We ran LAK on MgO2 [Pa-3] and found that its theoretical smallest direct gap is 4.856 eV. As measured, MgO2 (Pa-3) has an optical gap of 4.41 eV (nanostructure, UV-Vis absorption).